formula & space group & system & theory & result & experiment \\
\hline
AuBe & Pm3̄m, no. 221 & - & PET-OMat-S (machine-learned potential) & heat of formation -0.1 eV atom⁻¹ & - \\
α-MoB2 & P6/mmm & - & PBE & volume 9 A^3/atom & volume = 8.36 Å³/atom (diffraction) \\
TiVO4 & Pmn21 & - & rVV10+U & largest local spin magnetic moment μ_spin 0.770 Bohr magnetons & - \\
VNbO₄ & Cmmm, no. 65 & -0.8% biaxial strain in the (001) plane & PBEsol & density of electronic states g(E) within roughly 0.2 eV on either side of the Fermi level 0.606 states/eV per atom; spin polarization P close to the Fermi level 84.29 %; largest local spin magnetic moment μ_spin 1.502 Bohr magnetons; strain energy 1.957 meV per atom; avg. in-plane stress (+ = tension) -2.965 GPa & - \\